DFT results

YPd$_6$Sb (P4/mmm, #123), -1.2% uniaxial deformation along [001] by PBEsol+DMFT => highest long-lived on-site d-electron moment in the paramagnetic (PM) phase 0.019 Bohr magnetons, maximum instantaneous local moment of a d shell 0.681 Bohr magnetons, mass enhancement factor 1.025
C$_8$H$_6$Te$_2$ (P2$_1$/c, #14) by r²SCAN+D3(BJ) => density ρ 2.763 g/cm3, average distance from each atom to its closest neighbor 1.242 Å, unit cell dimension a 9.588 Å, lattice constant b 5.877 Å, c 8.181 Å, conventional unit cell angle β 111.3 degrees
SrAgTeF (P4/nmm, #129) by DFT (r2SCAN) => average volume per atom 22.8 Å3/atom
Ce$_2$Co$_2$SiGeH$_2$ (P4mm, #99) by SCAN+rVV10 => calculated energy gap 0.00 eV
FeTa$_2$TeS$_5$ (Cm, #8) by MGGAC => net magnetic moment μ 0.26 Bohr magnetons per atom
Pt5PbGe (P4/mmm) by PET-OMAD-S (machine-learned potential) => incompressibility 190 GPa
Sr3SiO (Pnma), -1.2% biaxial strain in the (001) plane by DFT-PBEsol => calculated energy gap 0.21 eV; vs measured: unstrained Sr3SiO (Pnma): band gap = 0.84 eV (powder, diffuse reflectance)
cubic perovskite barium titanate by hybrid DFT (HSE06) => calculated minimum direct energy gap 3.326 eV; vs measured: band gap = 3.41 eV (thermal gap from high-temperature equilibrium conductivity (above 600 C), conductivity minimum vs PO2)
ScAg2Zn (Fm-3m) by PET-MAD-S 1.6 (machine-learned potential) (remark: without LO-TO splitting) => highest-frequency Γ mode without LO–TO splitting 223 1/cm
BeZnSn$_2$As$_4$ (I-42m, #121) by hybrid DFT (HSE06) => strong optical absorption onset E$_{onset}$ at 10 μm⁻¹ 2.096 eV, power reflection coefficient at 589 nm 37.15 %, refractive index at 589 nm 4.062, extinction coefficient at 589 nm 0.477, refractive index at 193 nm 1.454, extinction coefficient at 193 nm 2.719
AgTlO$_2$ (R-3m, #166) by BLYP => formation energy per atom -0.52 eV atom⁻¹
K2NiF4-type Sr$_2$FeO$_4$, spin-parallel state by DFT (LDA) => net magnetic moment μ 0.41 Bohr magnetons per atom
Rb$_2$SnSeTe (P2$_1$/m, #11) by PET-OMat-S (machine-learned potential) => average volume per atom 44.6 Å3/atom
SbAs$_3$Te$_6$ (P2$_1$/m, #11) by DFT (r2SCAN) => directionally averaged hole effective mass (harmonic mean) 0.340 m_0
BaAuGe$_3$ (I4mm, #107) by SOGGA11 => average volume per atom 23.1 Å3/atom
IrCuN$_4$ (Cmmm, #65) by SevenNet-l3i5 (machine-learned potential) => lowest zone-center optical phonon frequency (negative if imaginary) 102.1 1/cm
CuSn2Te3 (Immm), +1.2% uniaxial strain along [100] by DFT (r2SCAN) => unit cell dimension a 4.276 Å, lattice constant b 6.158 Å, c 12.68 Å, density ρ 6.803 g/cm3, average distance from each atom to its closest neighbor 2.948 Å, shortest bond length from Sn to its first coordination sphere 3.070 Å
Y4AuCd (P4/mmm) by SCAN+rVV10 => electronic density of states near the Fermi level (within about 0.2 eV) 1.604 states/eV per atom
RbFeGaF$_6$ (P312, #149) by mTASK => calculated energy gap 2.18 eV
C$_{10}$H$_{10}$Cl$_2$HgN$_6$O$_2$ (P-1, #2) by rVV10 (remark: doubtful) => directionally averaged hole effective mass (harmonic mean) 1.731 m_0
Ca2LiAuIn4 (Amm2), on the lattice of Sr2LiAuIn4 by HSEsol+SOC => calculated energy gap 0.00 eV
HfV$_3$Al$_2$C$_2$ (P3m1, #156), in the unit cell of HfV$_3$In$_2$C$_2$ by BLYP => electronic density of states near the Fermi level (within about 0.2 eV) 0.650 states/eV per atom
orpiment (arsenic trisulfide) by PET-OMat-S+D3(BJ) (machine-learned potential) => average volume per atom 22.2 Å3/atom; vs measured: volume = 23.38 Å³/atom (diffraction)
Li6H2ClF3 (Cm) by DFT-PBEsol => static ε$_r$ 15.6
Ge$_2$BiO$_3$ (C2/m, #12) by SCAN+rVV10 => electronic density of states near the Fermi level (within about 0.4 eV) 0.194 states/eV per atom
In$_2$Si$_4$O$_{11}$ (P-1, #2) by vdW-DF2 (remark: doubtful: it includes the strain energy of another functional's geometry) => formation energy per atom -2.25 eV atom⁻¹
wolframite-type InVO4 (P2/c), +0.8% biaxial strain in the (001) plane by AM05 => calculated minimum direct energy gap 1.654 eV
Mg2GdCu (I4/mmm), on the lattice of Mg2GdAg by hybrid DFT (HSE06) => calculated energy gap 0.00 eV
IrSi (P63/mmc) by DFT (r2SCAN) => incompressibility 233 GPa
C4H10N2O2 (Pnma) by PBEsol+D3(BJ) => calculated minimum direct energy gap 4.352 eV
HfNbPtS$_6$ (P3m1, #156) by DFT (r2SCAN) => electronic density of states near the Fermi level (within about 0.2 eV) 0.261 states/eV per atom
TaW$_4$Cr$_4$ (I4/mmm, #139), at a pressure of 12 GPa by DFT (r2SCAN) => electronic density of states near the Fermi level (within about 0.2 eV) 0.492 states/eV per atom